Computed values

Calculations on ZrNb5CN5 in P4mm (-1.6% uniaxial strain along [001]) with MACE-MPA-0 (machine-learned potential) yield a volume of 11.3 Å³ per atom.
With GGA-PBE, we obtain for ordered InP0.25As0.75 in #35 (+2.4% (100) biaxial strain) a longest distance from As to its first shell of neighbours of 2.720 Å and a strain normal to the (100) plane of -1.516 %.
With MACE-MPA-0 (machine-learned potential), we obtain for InAl3O6 in Cm (+0.8% biaxial strain in the (010) plane) a volume of 11.0 Å³ per atom.
With PET-OMat-S (machine-learned potential), we obtain for Cr2GdKO6 in #123 (-1.5% (001) biaxial strain) an energy relative to the unstrained cell of 3.846 meV/atom and a mean in-plane stress, positive in tension of -3.540 GPa.
Calculations on B1 scandium(III) nitride (+2% (001) biaxial strain) with GGA-PBEsol yield an energy relative to the unstrained cell of 12.31 meV/atom and a mean in-plane stress, positive in tension of 8.396 GPa.
Calculations on beta-quartz GeO2 in P6222 with PET-MAD-S 1.6+D3(BJ) (machine-learned potential) yield a lowest optical phonon at the zone centre (negative if imaginary) of -121.8 cm⁻¹.
With MEAM (force field), we obtain for CoAl3 in P4/mmm a shear modulus (Hill average) of 49.74 GPa, a Young's modulus (Hill average) of 130.2 GPa, an elastic constant C11 of 203.7 GPa, an elastic constant C12 of 92.13 GPa, an elastic constant C13 of 79.85 GPa and an elastic constant C33 of 137.6 GPa.
With HSE06 hybrid DFT, we obtain for cinnabar (mercury(II) sulfide) a calculated smallest direct gap of 2.209 eV. In experiments on it, the band gap is 2.0 eV.
With GLLB-SC, we obtain for ordered W0.5Mo0.5O3 in #38 (remark: doubtful) a hole mass (harmonic mean over directions) of 2.369 m_e.
Calculations on Zn2MgO3 in #8 (+1.5% (001) biaxial strain) with GGA-PBE yield a calculated band gap of 1.76 eV. As measured, Zn2MgO3 (alloy, P63mc) has a band gap of 3.99 eV (film, optical transmission).
With GGA-PBE, we obtain for In2AlN2Sb in Pm a density of states within about 0.4 eV of the Fermi level of 0.264 states/eV per atom.
With GGA-PBEsol, we obtain for In2BAlN4 in #156 a volume of 11.8 Å³ per atom.
Calculations on ordered CuIn0.5Al0.5Se2 in #82 with r2SCAN meta-GGA (remark: doubtful: it includes the strain energy of another functional's geometry) yield an energy of formation of -0.65 eV per atom.
Calculations on Mo2Ti2C3 in #160 (+1% (0001) biaxial strain) with GGA-PBEsol yield a calculated band gap of 0.00 eV.
Calculations on Heusler AlRu2Ta with optB88-vdW yield a volume of 14.8 Å³ per atom.
Calculations on full-Heusler Ga2IrLi with GGA-PBE yield a lattice constant a of 6.102 Å, a density of 9.899 g/cm³ and a mean distance to the nearest neighbour of 2.642 Å. Measurements on it find a = 6.004 Å (diffraction).
With MACE-MPA-0+D3(BJ) (machine-learned potential), we obtain for AgAsBr4 in C2/m (remark: without LO-TO splitting) a top optical phonon of 220 cm⁻¹.
Calculations on lead metastannate in #99 (in the PbTiO3 lattice) with r2SCAN meta-GGA yield a calculated band gap of 2.69 eV. When unstrained PbSnO3 (Fd-3m) is measured, the band gap is 2.8 eV (powder, UV-vis diffuse reflectance).
With SevenNet-l3i5 (machine-learned potential), we obtain for GeSi2N4 in Imma a volume of 9.0 Å³ per atom.
With PET-MAD-S 1.6 (machine-learned potential), we obtain for PbSi5N8 in #6 (remark: without LO-TO splitting) a top optical phonon of 1021 cm⁻¹.
Calculations on Co2FeTe4 in #12 with GGA-PBE yield a density of states within about 0.2 eV of the Fermi level of 0.678 states/eV per atom, a spin polarisation near the Fermi level of -13.88 % and a largest spin moment on one atom of 1.239 μB.
With rev-vdW-DF2, we obtain for ZnGeO2 in P4/nmm a density of 5.184 g/cm³, a mean distance to the nearest neighbour of 2.025 Å, a lattice constant a of 3.798 Å and a mean distance from the Zn site to its 4 nearest neighbours of 1.987 Å.
Calculations on a 2D sheet of GeSSe with HSE06 hybrid DFT (remark: doubtful) yield an electron affinity of 5.77 eV.
Calculations on Sc2BiLaO6 in #121 with r2SCAN meta-GGA (remark: doubtful: it includes the strain energy of another functional's geometry) yield an energy of formation of -3.14 eV per atom.
With GGA-PBE, we obtain for TaSc3O7 in #20 (+1% (001) biaxial strain) a mean electron mass of 1.58 electron masses.
Calculations on ordered MgS0.5Se0.5 in #115 (-2% (001) biaxial strain) with r2SCAN+rVV10 yield a volume of 23.8 Å³ per atom.
Calculations on Al3Mn2Y in #191 with DFT-LDA yield a net moment of 0.71 μB per atom.
With PET-OMat-S (machine-learned potential), we obtain for gamma-tritin tetranitride a volume of 13.6 Å³ per atom.
With SevenNet-0 (machine-learned potential), we obtain for SrTiRu6Si4 in P6/mmm (remark: without LO-TO splitting) a top optical phonon of 487 cm⁻¹.
Calculations on ordered Si0.5Ge0.5 in #51 with DFT-LDA yield a volume of 20.6 Å³ per atom.
With PET-MAD-S 1.6 (machine-learned potential), we obtain for Ge3S2Se in #164 a lowest optical phonon at the zone centre (negative if imaginary) of -133.3 cm⁻¹.
With GW (G₀W₀@PBE), we obtain for aluminium antimonide (-1% axial strain in the [111] direction) a calculated smallest direct gap of 1.948 eV. Experiment gives unstrained AlSb (F-43m) a smallest direct gap of 2.3 eV (300 K).